Simulation summary

C40 molybdenum disilicide, (10-10)-plane biaxial strain: +2.4%
functional: DFT (PBEsol)
atomic volume: 13.7 Å3/atom
lab value: unstrained MoSi2 (I4/mmm): volume 13.42 Å³/atom (diffraction)

Hg3Zn2Te5 [I-4m2], +1.2% uniaxial strain along [001]
functional: DFT-LDA
atomic volume: 31.3 Å3/atom

Zr3Ge2Sn [P3m1]
functional: DFT (r2SCAN)
atomic volume: 23.6 Å3/atom

orthorhombic Na2PtSe2 [Cmc2_1, no. 36], under uniaxial strain of -1.2% in the [010] direction
functional: DFT (PBEsol)
atomic volume: 22.2 Å3/atom